First-principles data

compound & symmetry & system & functional & remark & result & observed \\
\hline
TaZr$_3$C$_2$N$_2$ & #187 & - & PET-OMat-S (machine-learned potential) & - & ΔE$_f$ -1.24 eV atom⁻¹ & - \\
Cd2HgZnSe4 & Pmm2 & - & HSE06 hybrid DFT & - & computed band gap 1.09 eV & - \\
La$_6$LuScO$_2$ & #225 & +0.5% equibiaxial strain in (001) & r2SCAN meta-GGA & without LO-TO splitting & highest-frequency Γ mode without LO–TO splitting 312 cm⁻¹ & - \\
orthorhombic copper germanium selenide & #44 & -1% equibiaxial strain in (001) & PET-MAD-S 1.6 (machine-learned potential) & - & volume per atom 21.5 A^3/atom & unstrained Cu2GeSe3 (Cc): volume 21.48 Å³/atom (293 K, diffraction) \\
Fe$_2$RhAu & #12 & - & DFT (PBEsol) & - & volume per atom 13.5 A^3/atom & - \\
LuInSi2O7 & C2 & - & HSE06 hybrid DFT & - & computed band gap 5.42 eV & - \\
La3CuSnSe7 & P6_3, #173 & +1.2% biaxial strain in the (0001) plane & r2SCAN meta-GGA & - & minimum optical phonon frequency ω$_{min}$ at the Γ point (imaginary modes negative) 40.12 cm⁻¹; orientationally averaged electronic relative permittivity ε$_r$,∞ 7.929; static refractive index n(0) averaged over directions 2.816 & - \\
HfNbPd & #129 & - & DFT-LDA & doubtful: it includes the strain energy of another functional's geometry & ΔE$_f$ -0.44 eV atom⁻¹ & - \\
YRu$_6$P$_4$ & #187 & - & HSE06 hybrid DFT & - & DOS within ~0.4 eV of E$_F$ 0.318 states/eV per atom & - \\
HfZrO$_4$ (HZO) & #65 & - & DFT (PBEsol) & - & volume per atom 12.5 A^3/atom & - \\
CrB-type nickel monoboride & - & - & TPSS & - & volume per atom 7.9 A^3/atom & volume 8.02 Å³/atom (diffraction) \\
RuPt$_2$Au & #123 & - & HSE06 hybrid DFT & - & computed band gap 0.00 eV & - \\
VMoPd & #129 & - & DFT-LDA & - & DOS within ~0.2 eV of E$_F$ 0.939 states/eV per atom & - \\
Ba$_2$N$_2$F & #15 & +1% equibiaxial strain in (001) & HSE06 hybrid DFT & doubtful: a missing or small moment may come from starting with too little spin, or none & DOS within ~0.2 eV of E$_F$ 0.144 states/eV per atom & - \\
NbCo$_4$Al & #216 & +0.75% uniaxial deformation along [001] & r2SCAN meta-GGA & without LO-TO splitting & highest-frequency Γ mode without LO–TO splitting 397 cm⁻¹ & - \\
1T-hafnium diselenide & #164 & - & TASK & - & computed lowest direct band-gap energy E$_{dir}$ 2.292 eV & smallest direct gap 2.02 eV (1T, reflectivity) \\
Mg$_2$CdZnS$_4$ & #8 & - & r2SCAN+D3(BJ)-ATM & doubtful: it includes the strain energy of another functional's geometry & ΔE$_f$ -1.31 eV atom⁻¹ & - \\
CsKCaH$_4$ & #107 & - & r2SCAN meta-GGA & - & θ$_D$ from the mean sound velocity 259.4 K & - \\
Rb2SnCl6 & P-3m1 & - & r2SCAN meta-GGA & - & computed band gap 3.04 eV & Rb2SnCl6 (Fm-3m): optical gap 4.42 eV (powder, diffuse reflectance) \\
MgCd$_3$Pd$_6$Si$_2$ & #160 & - & BEEF-vdW & - & computed band gap 0.00 eV & - \\
pyrite-type GeN$_2$ & #205 & - & r2SCAN meta-GGA & - & volume per atom 8.5 A^3/atom & - \\
RbNa$_2$H$_3$ & #71 & - & r2SCAN+D4 & - & ε$_s$ 8.1 & - \\
Sr$_2$IrH$_5$ & #107 & - & DFT-LDA & - & minimum optical phonon frequency ω$_{min}$ at the Γ point (imaginary modes negative) 114.9 cm⁻¹ & - \\
NaK$_3$TiS$_4$ & #215 & - & PET-MAD-S 1.6 (machine-learned potential) & - & minimum optical phonon frequency ω$_{min}$ at the Γ point (imaginary modes negative) -79.57 cm⁻¹ & - \\
TaTi$_2$W$_3$C$_3$ & #156 & - & rSCAN & - & DOS within ~0.2 eV of E$_F$ 0.413 states/eV per atom & - \\
HgGa2Se2Te2 & C2 & - & DFT-LDA & - & volume per atom 27.7 A^3/atom & - \\
ZnRhF$_6$ & #148 & +2.4% (0001) biaxial strain, out-of-plane dimension fixed & HISS & - & computed band gap 3.49 eV & - \\
Pt2Ge & P-62m & on the lattice of Ni2Ge & r2SCAN meta-GGA & - & DOS within ~0.2 eV of E$_F$ 0.161 states/eV per atom & - \\
ZnHgO$_2$ & #15 & -1.5% equibiaxial strain in (001) & DFT (PBEsol) & - & elastic strain energy 2.207 meV atom⁻¹; mean biaxial stress (tension positive) -1.702 GPa & - \\
FeZn$_2$Cu & #123 & - & PET-OMat-S (machine-learned potential) & - & minimum optical phonon frequency ω$_{min}$ at the Γ point (imaginary modes negative) 112.4 cm⁻¹ & - \\
CaLaZr$_2$O$_6$ & #155 & - & WC & - & DOS within ~0.2 eV of E$_F$ 0.438 states/eV per atom & - \\
SrPdAs & #194 & - & DFT (PBEsol) & - & bulk resistivity × MFP, c direction 51.45 10⁻¹⁶ Ω m² & - \\